Calculated properties

| Crystal | Space group | Case | experimental value | Method | Remark | Result |
|---|---|---|---|---|---|---|
| PtSi2O4 | P21/c | -2% uniaxial strain along [100] | - | DFT-HSE06 | - | calculated minimum direct band gap 2.265 eV |
| CoPt7 | Fm-3m | - | - | MEAM (force field) | - | bulk elastic modulus 269 GPa |
| FeIr3 | Pm-3m | on the lattice of UIr3 | - | DFT-HSE06 | - | electronic density of states near the Fermi level (within about 0.2 eV) 0.676 states/eV per atom; spin polarization around the Fermi energy -32.59 %; polycrystalline shear modulus in the Voigt-Reuss-Hill approximation 83.82 GPa; modulus of elasticity (Hill average) 210.5 GPa; c11 212.3 GPa; c12 109.4 GPa |
| Sn3Ge6Si5 | R3m | - | - | PET-MAD-S 1.6 (machine-learned potential) | - | c44 31.62 GPa; ν_VRH 0.267; H_V (empirical estimate) 5.331 GPa; polycrystalline P-wave velocity 4.935 km/s; polycrystalline shear wave velocity 2.784 km/s; θ_D from the mean sound velocity 318.4 K |
| Sr4CaSnS6 | C2/m | - | - | GLLB-SC | doubtful | average electron effective mass 0.49 m0 |
| Cd5Hg3Se6Te2 | R3m | - | - | PET-MAD-S 1.6 (machine-learned potential) | - | polycrystalline shear modulus in the Voigt-Reuss-Hill approximation 14.17 GPa; modulus of elasticity (Hill average) 38.42 GPa; c11 68.28 GPa; c12 34.73 GPa; c13 29.81 GPa; c33 72.89 GPa |
| cesium tetrabromomanganate(II) | I4/mmm | - | Cs2MnBr4 (Pnma): volume = 38.27 Å³/atom (diffraction) | DFT-r2SCAN | not the ground state | mean atomic volume 37 A^3/atom |
| AlGa3S4Br4 | Cm | - | - | rVV10 | - | polycrystalline shear modulus in the Voigt-Reuss-Hill approximation 14.33 GPa; modulus of elasticity (Hill average) 35.59 GPa; ν_VRH 0.242 |
| In2Al4P3Sb3 | P3m1 | -3% biaxial strain in the (0001) plane | - | DFT-r2SCAN | - | mean atomic volume 25 A^3/atom |
| In4AlP4Sb | Imm2 | at 1 GPa | - | DFT-PBEsol | doubtful | Im(ñ) at 589 nm 0.581 |
| Sr2CrTaO6 | P4/mbm | spins ferromagnetic | - | B1WC | - | maximum local spin moment 2.742 Bohr magnetons |
| Bi2In2Sb2Te9 | C2/m | - | - | HSE06+D3(BJ) | - | calculated minimum direct band gap 0.617 eV |
| SrCa3Po4 | Pm-3m | +1.5% biaxial strain in the (110) plane, other dimensions held | - | DFT-r2SCAN | - | average electron effective mass 0.37 m0 |
| TiNiCo2 | P4/mmm | at 2.5 GPa | - | EAM (force field) | - | mean atomic volume 12 A^3/atom |
| tantala | C2/m | at 6 GPa | Ta2O5 (phase not stated) at ambient pressure: band gap = 3.9 eV | DFT (LDA) | - | calculated band-gap energy 2.1 eV |
| HfRuI6 | P-31m | - | - | rev-vdW-DF2 | - | mean atomic volume 36 A^3/atom |